DFT results

HfAuGa (space group P-6m2, No. 187) was studied in PBE, where its volume equals 18.3 Å³ per atom.
alpha-GeSe (space group Pnma) was studied in rev-vdW-DF2, where its longest distance from Ge to its first shell of neighbours equals 2.613 Å.
Heusler Ni2MnSn was studied in PBE, where its lowest optical phonon at the zone centre (negative if imaginary) equals 130.9 cm⁻¹.
ordered Sn0.5Ge0.5O2 (space group Cmmm, No. 65) (+3% uniaxial strain along [001]) was studied in PBE, where its lattice constant a equals 6.441 Å, its lattice constant b equals 6.592 Å, its lattice constant c equals 3.176 Å, its density equals 6.288 g/cm³, its mean distance to the nearest neighbour equals 1.954 Å and its shortest distance from Sn to its first shell of neighbours equals 2.073 Å.
Within PBE, ScMnGe2Si (space group Cmmm, No. 65) is found to have a largest spin moment on one atom of 0.000 μB.
zinc-blende GaAs (space group F-43m, No. 216) (+1.5% uniaxial strain along [110]) was studied in MACE-MPA-0 (machine-learned potential), where its energy relative to the unstrained cell equals 1.421 meV/atom and its uniaxial stress, positive in tension equals 1.270 GPa.
ilmenite NaSbO3 (space group R-3, No. 148) was studied in PET-OMAD-S (machine-learned potential) (remark: without LO-TO splitting), where its highest zone-center phonon frequency equals 624 cm⁻¹.
Within AM05, NbWCo6 (space group P-6m2, No. 187) (+1.2% biaxial strain in the (0001) plane) is found to have a density of states within about 0.2 eV of the Fermi level of 0.944 states/eV per atom.
stibiocolumbite (SbNbO4) (+0.5% biaxial strain in the (001) plane) was studied in MACE-MPA-0 (machine-learned potential), where its energy relative to the unstrained cell equals 0.285 meV/atom and its mean in-plane stress, positive in tension equals 0.647 GPa.
HfSi3C4 (space group P3m1, No. 156) (at 15 GPa) was studied in LAK, where its hole mass (harmonic mean over directions) equals 2.468 m_e.
Within PBEsol, MgGeN2 (space group P3m1, No. 156) is found to have an elastic constant C44 of 53.75 GPa.
Within PBEsol, Cu2NiSn (space group Amm2) (+1.5% uniaxial strain along [100]) is found to have a volume of 13.4 Å³ per atom. Measurements on unstrained Cu2NiSn (Fm-3m) find a volume of 13.26 Å³/atom (diffraction).